DFT results

Calculations on orthorhombic Cs$_{4}$Ge(P$_{2}$Se$_{6}$)$_{2}$ (No. 29) with PBE+D3 yield a volume of 32 Å³/atom. In the lab, it shows a volume of 32.01 Å³/atom (293 K, diffraction).